Simulation summary

formula  space group  case  method  remark  result  experiment
HfV2SiC4  P3m1  on the lattice of HfCr2SiC4  vdW-DF3-opt1  -  electronic density of states near the Fermi level (within about 0.2 eV) 0.588 states/eV per atom  -
KNa2Sb  Fm-3m  -  HSE03  -  calculated lowest direct bandgap 1.365 eV  band gap 1.0 eV (cubic, AlCu2Mn type, p-type)
Al3Ru4W  I4/mmm  [100] axis strained uniaxially by -1.5%  r2SCAN+D3(BJ)  -  electronic density of states near the Fermi level (within about 0.2 eV) 0.286 states/eV per atom; uniaxial stress (tension positive) -5.583 GPa  -
Ga2ScYN4  P4/mmm  -  PBEsol  -  average volume per atom 11.5 Å^3/atom  -
InRu2Ta  Fm-3m  -  HSE06  doubtful  calculated lowest direct bandgap 0.496 eV  -
LiGaS2  I-42d  -  r2SCAN  -  static dielectric constant ε_0 7.3  -
HgZnGe2Bi4  I-4  -  HSE12s  -  electronic density of states near the Fermi level (within about 0.2 eV) 0.052 states/eV per atom  -
Sn3Hf2S10  P-3m1  -  optPBE-vdW  without LO-TO splitting  highest optical phonon frequency at Γ 345 cm^-1  -
In2LaKI5Cl  P1  -  PBEsol  -  harmonic mean of the directional hole effective masses 0.876 m0; Voigt–Reuss–Hill shear modulus 2.38 GPa; E_VRH 6.67 GPa; Poisson's ratio (Voigt–Reuss–Hill average) 0.403; longitudinal acoustic velocity (polycrystalline average) 1.895 km/s  -
ordered Zr0.5Hf0.5O2  I4_1/a  -  PET-OMAD-S (machine-learned potential)  -  bulk modulus 182 GPa  -
Zn2Ca2SiGe  P-6m2  -  HSE06  -  elastic tensor component C44 39.00 GPa; Poisson's ratio (Voigt–Reuss–Hill average) 0.177; longitudinal acoustic velocity (polycrystalline average) 5.380 km/s; v_t (polycrystal) 3.369 km/s; Debye temperature from elastic constants 396.1 K  -
Ga2Co3Sr  P6/mmm  -  PET-OMat-S (machine-learned potential)  -  lowest optical-branch frequency at the BZ center (negative for an imaginary mode) 54.28 cm^-1  -
CdB2PbO6  R-3  -  revPBE0  -  elastic tensor component C33 141.5 GPa; elastic tensor component C44 40.47 GPa; Poisson's ratio (Voigt–Reuss–Hill average) 0.322; longitudinal acoustic velocity (polycrystalline average) 5.538 km/s; v_t (polycrystal) 2.837 km/s; Debye temperature from elastic constants 419.6 K  -
PtCoB2  Amm2  -  PBEsol  -  calculated band gap 0.00 eV  -
ZnBeSeTe  Pmm2  +3.6% strain along [001], no Poisson relaxation  r2SCAN  -  ΔE vs. the undeformed cell 8.487 meV per atom; uniaxial stress (tension positive) 3.328 GPa  -
VNa3S3Se  R3m  cell parameters taken from Ag3VS3Se  DSH  -  calculated band gap 4.71 eV  -
VTl3Se4  I-43m  biaxial ε_∥ = +3%, (111) plane  r2SCAN  -  average volume per atom 30.7 Å^3/atom  -
scheelite strontium tungsten oxide  I4_1/a  -  PET-MAD-S 1.6 (machine-learned potential)  -  isotropic average of the lattice thermal conductivity tensor at 300 K 3.042 W/(m K); lattice thermal conductivity perpendicular to the c axis at 300 K 3.267 W/(m K); lattice thermal conductivity parallel to c (300 K) 2.592 W/(m K); average κ_L at 300 K (isotopically pure) 3.060 W/(m K)  thermal conductivity 3 W/(m K) (single crystal, 298 K), thermal conductivity 3.133 W/(m K) (in the basal plane, 303.15 K, laser flash diffusivity with DSC specific heat), thermal conductivity 2.948 W/(m K) (along c, 303.15 K, laser flash diffusivity with DSC specific heat)
PdRuSc2  P4/mmm  cell parameters taken from Sc2RuNi  WC  -  electronic density of states near the Fermi level (within about 0.2 eV) 0.313 states/eV per atom  -
GeSbTe3  R3m  -  SCAN+rVV10  -  average volume per atom 29.8 Å^3/atom  -
L12 titanium trialuminide  Pm-3m  +1.5% shear deformation between [110] and [001]  HSEsol  -  electronic density of states near the Fermi level (within about 0.2 eV) 0.487 states/eV per atom; average Fermi velocity 5.853 10⁵ m/s; ΔE vs. the undeformed cell 0.878 meV per atom; shear stress component 1.277 GPa  -
FePt2Cd  P4/mmm  -  PBEsol  -  total magnetic moment per atom 0.87 Bohr magnetons per atom  -
HfFeNiSi2  I-4m2  -0.8% uniaxial strain along [001]  MS-B86bl  -  average volume per atom 13.2 Å^3/atom  -
Hg3SSe2  Cc  -  r2SCAN  -  average distance from Se to its 4 nearest neighbors 2.675 Å  -